## Ga$_{2}$In$_{2}$LuN$_{5}$ in Imm2
DFT-HSE06 results
formation energy: -0.43 eV per atom

## Zn2TeSe in Cm
HSE12 results
volume: 30.8 Å³ per atom

## AuCu in R-3m
DFT-PBEsol results
formation energy: 0.02 eV per atom
observed: AuCu (P4/mmm): formation enthalpy -17.99 kJ/mol (320 K, liquid tin solution calorimetry)

## PtSnTiSe$_{6}$ in P3m1
rVV10 results
density of states within about 0.2 eV of the Fermi level: 0.263 states/eV per atom
shear modulus (Hill average): 20.51 GPa
Young's modulus (Hill average): 52.86 GPa
elastic constant C11: 113.9 GPa
elastic constant C12: 36.20 GPa
elastic constant C13: 22.85 GPa

## ZnCN$_{2}$ in I$\bar{4}$2d
MACE-MPA-0 (machine-learned potential) results
lowest optical phonon at the zone centre (negative if imaginary): 56.87 cm⁻¹

## Pb4 S1 Se1 Te2 in R3m, rhombohedral
DFT (LDA) results
mean electron effective mass: 0.57 electron masses

## InMg$_{2}$KSe$_{2}$S$_{2}$ in Fmm2
DFT (LDA) results
formation energy: -1.05 eV per atom

## TiPtCu in P-6m2
DFT-HSE06 results
volume: 14.4 Å³ per atom

## VRb$_{3}$O$_{4}$ in P$\bar{4}$3m
LDA+U results
calculated band gap: 2.46 eV

## SiC in P$\bar{6}$m2
DFT-HSE06 results
calculated smallest direct gap: 2.805 eV
observed: SiC (cubic, F-43m): smallest direct gap 6.0 eV (300 K)

## Cu$_{2}$LaAsP in I4mm
HSE12s+SOC results
calculated band gap: 0.00 eV

## Rh$_{2}$CoY$_{2}$Ge in C2/m
PET-OMat-S (machine-learned potential) results
volume: 17.3 Å³ per atom

## HgMn$_{4}$STe$_{4}$ in R3m
DFT-HSE06 results
remark: not the ground state
volume: 31.2 Å³ per atom

## Zn$_{4}$MgSe$_{5}$ in I$\bar{4}$m2
HISS results
calculated smallest direct gap: 3.033 eV

## Be$_{2}$SiGeP$_{3}$Sb in P1
DFT-r2SCAN results
volume: 18.8 Å³ per atom

## TaNb3AsBi3 in Pmm2
PET-OMat-S (machine-learned potential) results
volume: 22.1 Å³ per atom

## In$_{6}$P$_{3}$As$_{2}$Sb in P$\bar{4}$m2
DFT-PBEsol results
lowest optical phonon at the zone centre (negative if imaginary): 33.80 cm⁻¹
mean lattice thermal conductivity at 300 K: 13.74 W/(m K)
lattice thermal conductivity across the c axis at 300 K: 15.55 W/(m K)
lattice thermal conductivity along the c axis at 300 K: 10.10 W/(m K)
mean lattice thermal conductivity at 300 K with a single isotope of each element: 13.78 W/(m K)

## SnHgK$_{2}$Se$_{4}$ in I$\bar{4}$2m, under biaxial strain of -3% in the (001) plane
r2SCAN+rVV10 results
volume: 26.8 Å³ per atom
observed: unstrained SnHgK2Se4 (I-42m): volume 28.27 Å³/atom (diffraction)

## Nb$_{3}$ZrC$_{3}$ in R3m
PET-OMat-S (machine-learned potential) results
volume: 13.2 Å³ per atom

## NiTi$_{2}$Si in P4/mmm
SevenNet-l3i5 (machine-learned potential) results
volume: 13.8 Å³ per atom

## SnC$_{5}$Si$_{2}$ in Amm2
DFT-HSE06 results
density of states within about 0.2 eV of the Fermi level: 0.155 states/eV per atom

## InAg$_{2}$Au$_{2}$ in C2/m
DFT-r2SCAN results
density: 13.26 g/cm³
mean distance to the nearest neighbour: 2.900 Å
lattice constant a: 9.149 Å
lattice constant b: 4.160 Å
lattice constant c: 6.500 Å
β of the conventional cell: 132.8 °

## BaO in P4$_{2}$/mnm
r2SCAN+rVV10 results
calculated smallest direct gap: 2.099 eV
observed: BaO (NaCl type, Fm-3m): smallest direct gap 3.98 eV (single crystal, 2 K, direct gap at X point)

## ZnCu$_{2}$Br$_{4}$ in P$\bar{4}$2m
PET-OMat-S (machine-learned potential) results
volume: 26.2 Å³ per atom